Q: What does DFT-PBE give for CoErYGe2 in C2/m?
A: The formation energy is -0.76 eV per atom.

Q: What does DFT (LDA) give for AlB2N3 in Cm?
A: The mean electron effective mass is 1.32 electron masses.

Q: What does MACE-MPA-0 (machine-learned potential) give for ZnHg2Se3 in P3m1?
A: The volume is 28.4 Å³ per atom.

Task: estimate the DFT-PBEsol result for SnPbSe2 in R-3m.
Answer: density 7.341 g/cm³, mean distance to the nearest neighbour 2.997 Å, lattice constant a 4.260 Å, lattice constant c 20.89 Å and mean distance from the Se site to its 6 nearest neighbours 3.014 Å

Task: estimate the PBE+D3(BJ) result for zinc-blende AlAs (under uniaxial strain of -1.2% in the [001] direction).
Answer: mean electron effective mass 0.43 electron masses
Measurements on unstrained AlAs (zincblende, F-43m) find an electron mass of 0.35 m_e (X minimum).

Task: estimate the DFT-PBE result for tetragonal TiPbO3 in P4mm (biaxially strained by -2% in the (110) plane) (remark: doubtful: it relaxed to a cell whose proportions differ from the given one's by over 8%).
Answer: volume 13.6 Å³ per atom
When unstrained TiPbO3 (P4mm) is measured, the volume is 12.62 Å³/atom (298 K, diffraction).

Q: What does HSE06@PBE give for AgLiCl2 in R-3m?
A: The calculated band gap is 4.15 eV.

Q: What does DFT-PBE give for CuIrLa2Sb4 in P-4m2?
A: The density is 8.290 g/cm³, the mean distance to the nearest neighbour is 2.963 Å, the lattice constant a is 4.502 Å, the lattice constant c is 10.09 Å and the mean distance from the Ir site to its 4 nearest neighbours is 2.668 Å.

Task: estimate the PET-OMAD-S (machine-learned potential) result for Ga2InBAs4 in Pm.
Answer: shear modulus (Hill average) 38.78 GPa, Young's modulus (Hill average) 98.02 GPa, Poisson's ratio (Hill average) 0.264, Vickers hardness (empirical estimate) 5.855 GPa, longitudinal speed of sound in a polycrystal 4.708 km/s and transverse speed of sound in a polycrystal 2.666 km/s

Q: What does DFT-PBE give for GeGa2Sb2Te7 in P-3m1?
A: The calculated band gap is 0.00 eV.

Task: estimate the DFT-PBEsol result for TiZnO3 in C2/m.
Answer: volume 11.5 Å³ per atom

Q: What does DFT (LDA) give for Sn3CdHgSe5 in Cm?
A: The volume is 24.2 Å³ per atom.

Task: estimate the DFT-PBEsol result for Na2GeO3 in Cmc21.
Answer: hole mass (harmonic mean over directions) 3.308 m_e

Task: estimate the r2SCAN+D3(BJ)-ATM result for NbBiBa2O6 in P4/mmm (pressurized to 5 GPa).
Answer: calculated band gap 0.00 eV
Experimentally, NbBiBa2O6 (double perovskite, R-3) has a band gap of 2.8 eV (film, 300 K, UV-vis-NIR absorption).

Q: What does HSE06@PBE give for Ta3Al3N8 in P-6 (pressurized to 5 GPa)?
A: The calculated band gap is 2.05 eV.

Task: estimate the rSCAN result for SiC in P6_3/mmc.
Answer: density of states within about 0.2 eV of the Fermi level 0.086 states/eV per atom